{"compound": "Br8CsNaV2", "space_group": "R-3, no. 148", "method": "r²SCAN+U+rVV10", "V/N [Å³/atom]": 32.9}
{"compound": "Cs3HfS8Y3", "space_group": "R-3m, no. 166", "method": "r²SCAN+rVV10", "V/N [Å³/atom]": 29.4}
{"compound": "Au2BaBiSn", "space_group": "I-4m2, no. 119", "method": "r²SCAN+rVV10", "V/N [Å³/atom]": 27.3}
{"compound": "CaCo4Ga8", "space_group": "I4/mmm, no. 139", "method": "DFT-r2SCAN", "V/N [Å³/atom]": 14.3}
{"compound": "AlCo2Mg", "space_group": "P4/mmm, no. 123", "method": "DFT-r2SCAN", "V/N [Å³/atom]": 13.0}
{"compound": "C30H24Cl2N8O2", "space_group": "P-1, no. 2", "method": "r²SCAN+rVV10", "V/N [Å³/atom]": 10.1}
{"compound": "CuMnPd2", "space_group": "P4/mmm, no. 123", "method": "DFT-r2SCAN", "V/N [Å³/atom]": 14.0}
{"compound": "Al6Cr", "space_group": "Cmcm, no. 63", "method": "DFT-r2SCAN", "V/N [Å³/atom]": 15.7}
{"compound": "Ca2GeRh4Sb3", "space_group": "P-4m2, no. 115", "method": "DFT-r2SCAN", "V/N [Å³/atom]": 20.3}
{"compound": "Br3Zr", "space_group": "P63/mcm, no. 193", "method": "r²SCAN+rVV10", "V/N [Å³/atom]": 30.6}
{"compound": "Bi2PrRb3Se6", "space_group": "C2/m, no. 12", "method": "r²SCAN+rVV10", "V/N [Å³/atom]": 32.0}
{"compound": "Br5ClLi6", "space_group": "C2/m, no. 12", "method": "DFT-r2SCAN", "V/N [Å³/atom]": 19.9}
{"compound": "CrP4", "space_group": "C2/m", "method": "DFT-r2SCAN", "V/N [Å³/atom]": 16.2}
{"compound": "NiPt2Rb2S4", "space_group": "Fmmm, no. 69", "method": "r²SCAN+rVV10", "V/N [Å³/atom]": 23.7}
{"compound": "BaCd4Pt2", "space_group": "P42/mnm, no. 136", "method": "DFT-r2SCAN", "V/N [Å³/atom]": 22.7, "measured": "volume 22.34 Å³/atom (293 K, diffraction)"}
{"compound": "AlFrSe2", "space_group": "C2/c, no. 15", "method": "r²SCAN+rVV10", "V/N [Å³/atom]": 34.5}
{"compound": "Zr6Sn2Si", "space_group": "P-62m", "method": "DFT-r2SCAN", "V/N [Å³/atom]": 21.9}
{"compound": "B3CoIr6", "space_group": "P21/m, no. 11", "method": "DFT-r2SCAN", "V/N [Å³/atom]": 12.0}
{"compound": "Co4CuNiS8", "space_group": "F-43m, no. 216", "method": "DFT-r2SCAN", "V/N [Å³/atom]": 14.8}
{"compound": "TlSb(CO3)2", "space_group": "C2/c", "method": "r²SCAN+rVV10", "V/N [Å³/atom]": 14.4}
{"compound": "CoHS2", "space_group": "P21/m, no. 11", "method": "r²SCAN+rVV10", "V/N [Å³/atom]": 14.4}
{"compound": "Li2PdSb", "space_group": "F-43m, no. 216", "method": "DFT-r2SCAN", "V/N [Å³/atom]": 15.9}
{"compound": "Ag4GaMg3", "space_group": "I4/mmm, no. 139", "method": "DFT-r2SCAN", "V/N [Å³/atom]": 17.5}
{"compound": "B2 CdSr", "method": "DFT-r2SCAN", "V/N [Å³/atom]": 33.0, "measured": "volume 32.07 Å³/atom (diffraction)"}
{"compound": "RhSn2Y3", "space_group": "Pnma, no. 62", "method": "DFT-r2SCAN", "V/N [Å³/atom]": 26.1}
{"compound": "AgSb2Sc", "space_group": "P4/nmm, no. 129", "method": "DFT-r2SCAN", "V/N [Å³/atom]": 22.8}
{"compound": "C12H21N2NaS", "space_group": "P-1", "method": "r²SCAN+rVV10", "V/N [Å³/atom]": 8.8}
{"compound": "O6Sr2TaYb", "space_group": "P21/c, no. 14", "method": "DFT-r2SCAN", "V/N [Å³/atom]": 13.8}
{"compound": "CaO4W", "space_group": "I41/amd, no. 141", "method": "DFT-r2SCAN", "V/N [Å³/atom]": 15.0, "measured": "CaO4W (I41/a): volume 13.04 Å³/atom (298 K, diffraction)"}
{"compound": "InLa2O6Tm", "space_group": "P21/c, no. 14", "method": "DFT-r2SCAN", "V/N [Å³/atom]": 14.4}
{"compound": "Ni15SbTi4", "space_group": "P4/mmm, no. 123", "method": "DFT-r2SCAN", "V/N [Å³/atom]": 11.6}
{"compound": "Fe2STe3", "space_group": "Pm, no. 6", "method": "DFT-r2SCAN", "V/N [Å³/atom]": 23.4}